Computed values

Ba1 Nb1 O6 Ta1 (space group No. 8), +1.5% uniaxial deformation along [001] / HSE06+BSE / E_B of the lowest-lying direct exciton 1.159 eV / energy of the first bright exciton 4.410 eV / refractive index at λ = 589 nm from the Bethe–Salpeter equation 2.069
Cd5 S2 Se3 (space group No. 160), ε_biax = -1% in the (0001) plane / DFT-HSE06 (remark: without LO-TO splitting) / highest Γ-point phonon frequency 293 1/cm
Ag1 Cu3 In1 Mg1 (space group No. 160) / WC / average DOS within approximately ±0.2 eV of the Fermi level 0.424 states/eV per atom
PdNi2Ge4 (space group R-3m), +4.5% biaxial strain in the (0001) plane / DFT-r2SCAN / lowest Γ-point phonon frequency excluding acoustic modes (imaginary reported as negative) 50.84 1/cm
kesterite Ag2ZnSiS4, +1.6% uniaxial deformation along [110] / HISS / calculated electronic band gap 3.41 eV; vs experimental value: unstrained Ag2ZnSiS4 (Pc): optical gap = 3.28 eV (at an unstated temperature, by diffuse reflectance spectroscopy)
Mo2 O8 Pb1 Sr1 (space group No. 82) / DFT-r2SCAN / volume per atom 14.8 Å³/atom
MgTiNi2 (space group Fm-3m) / DFT-HSE06 / lowest Γ-point phonon frequency excluding acoustic modes (imaginary reported as negative) 128.3 1/cm
C1 Ge4 Si1 (space group No. 156), pressurized to 6 GPa / r2SCAN+D3(BJ) / average DOS within approximately ±0.2 eV of the Fermi level 0.071 states/eV per atom
γ′-tetracobalt nitride / DFT-PBEsol / average DOS within approximately ±0.2 eV of the Fermi level 1.323 states/eV per atom / spin polarisation in the vicinity of the Fermi level -78.96 % / max. atomic spin moment m_s 1.926 Bohr magnetons; vs experimental value: Co4N (Pm-3m): ordered moment = 1.75 μB (film, for Co, 17 K, polarised neutron reflectivity at 0.5 T)
Mo3 Nb1 (space group No. 71) / PET-MAD-S 1.6 (machine-learned potential) / arithmetic mean of the Voigt and Reuss shear moduli 82.65 GPa / VRH-averaged elastic modulus E 213.4 GPa / VRH Poisson's ratio 0.291 / polycrystalline longitudinal sound velocity 5.370 km/s / speed of sound (shear waves, polycrystal) 2.916 km/s / θ_D^el 382.3 K
Fr6H2BrCl3 (space group Cm), -1.5% biaxial strain in the (100) plane / HISS / calculated electronic band gap 3.97 eV
Rb3K3Hg3Te2Se (space group Imm2) / DFT-PBEsol (remark: doubtful) / m_h* (harmonic average over directions) 0.604 m₀
La1 Li1 S1 Se2 Sr1 (space group No. 63) / PET-OMAD-S (machine-learned potential) / ΔH_f -1.83 eV atom⁻¹
Ni4 Ru1 (space group No. 166) / DFT-r2SCAN / ΔH_f 0.12 eV atom⁻¹
K1 Li1 Mg1 Te2 (space group No. 119) / DFT-HSE06 / volume per atom 31.1 Å³/atom
Ba1 Br1 Cl1 H1 (space group No. 6), +1% equibiaxial strain in (001), other strain components zero / HSE06+BSE / E_B of the lowest-lying direct exciton 0.726 eV / refractive index at λ = 589 nm from the Bethe–Salpeter equation 1.932
Cs1 Se1 Te1 Y1 (space group No. 160) / MVS / conduction-band effective mass 0.55 m₀
Be1 Mg1 Se2 (space group No. 115) / MACE-MPA-0 (machine-learned potential) / volume per atom 22.0 Å³/atom
Ag4 Cu2 Ga1 (space group No. 139) / r2SCAN-L / average DOS within approximately ±0.2 eV of the Fermi level 0.272 states/eV per atom
Li3 Na3 Po2 Te1 (space group No. 44), +0.75% uniaxial deformation along [001] / DFT-r2SCAN / strain energy 0.150 meV atom⁻¹ / axial stress under uniaxial loading (tensile positive) 0.220 GPa
Ag1 Au2 I1 Se3 Te1 (space group No. 8), +1.5% uniaxial deformation along [001] / r2SCAN+SOC / volume per atom 29.3 Å³/atom
In1 Sm2 Zn1 (space group No. 123) / DFT-PBEsol / net magnetic moment μ 3.01 μ_B/atom
NaBiTi2O6 (sodium bismuth titanate) (space group No. 44) / DFT-r2SCAN / ρ_calc 6.092 g/cm³ / average distance from each atom to its closest neighbor 1.981 Å / unit cell dimension a 5.508 Å / cell parameter along the b axis 7.552 Å / cell parameter along the c axis 5.553 Å / average distance from the Ti site to its 6 nearest neighbors 1.971 Å; vs experimental value: Na0.5Bi0.5TiO3 (alloy, rhombohedral perovskite, R3c): density = 6.01 g/cm³ (ceramic, X-ray density, powder XRD Rietveld)
Co1 Hf2 N1 (space group No. 63), -2.4% uniaxial deformation along [010] / DFT-PBEsol (remark: without LO-TO splitting) / highest Γ-point phonon frequency 516 1/cm
C2 Ta1 Y1 (space group No. 166) / LDA (VWN) / average DOS within approximately ±0.2 eV of the Fermi level 0.175 states/eV per atom / average Fermi velocity 5.111 10⁵ m/s
Mg1 Se3 Te1 Zn3 (space group No. 38), ε_biax = +1.5% in the (001) plane / DD-r2SCANH / calculated minimum direct energy gap 2.656 eV
CuTlO2 (space group R-3m) / HISS (remark: doubtful) / calculated minimum direct energy gap 1.737 eV
delta-Ni2Al3 / PBEsol+SOC / average DOS within approximately ±0.4 eV of the Fermi level 0.286 states/eV per atom
SnSi3 (space group Pmmn) / DFT-PBEsol / ΔH_f 0.09 eV atom⁻¹
Be1 P1 Rb1 (space group No. 187) / PET-OMAD-S (machine-learned potential) (remark: without LO-TO splitting) / highest Γ-point phonon frequency 593 1/cm
Ce2 Fe1 K1 O6 (space group No. 148) / DFT-r2SCAN / net magnetic moment μ 0.50 μ_B/atom
Al1 In1 Mg1 O4 (space group No. 160), +1% uniaxial deformation along [0001] / r2SCAN50 / calculated electronic band gap 7.68 eV